Task: estimate the GW (G₀W₀@r²SCAN) result for rhombohedral LiNaGeTeO6 (R3) (-2% biaxial strain in the (0001) plane).
Answer: calculated VBM–CBM gap 6.69 eV

Task: estimate the PBEsol result for Ge6SiC (P3m1) (-2.4% biaxial strain in the (0001) plane).
Answer: density of states N(E) averaged over approximately EF ± 0.2 eV 0.090 states/eV per atom, E(ε) − E(0) 14.05 meV/atom and mean in-plane stress σ∥ (positive = tensile) -4.845 GPa

Experimentally, InNbO4 (P2/c) has a = 4.843, b = 5.771, c = 5.149 Å (powder X-ray diffraction at ambient conditions, on the paper's own axes).
Task: estimate the r2SCAN result for monoclinic indium niobate (P2/c) (-0.8% uniaxial strain along [100]).
Answer: lattice parameter a 4.823 Å, b-axis length 5.825 Å, lattice constant c 5.172 Å, mass density 6.211 g/cm^3, mean nearest-neighbour distance 1.955 Å and d_min(In–first shell) 2.118 Å

Task: estimate the PBEsol result for orthorhombic Cd2Zn2S2SeTe (Ama2).
Answer: volume 24.8 Å³ per atom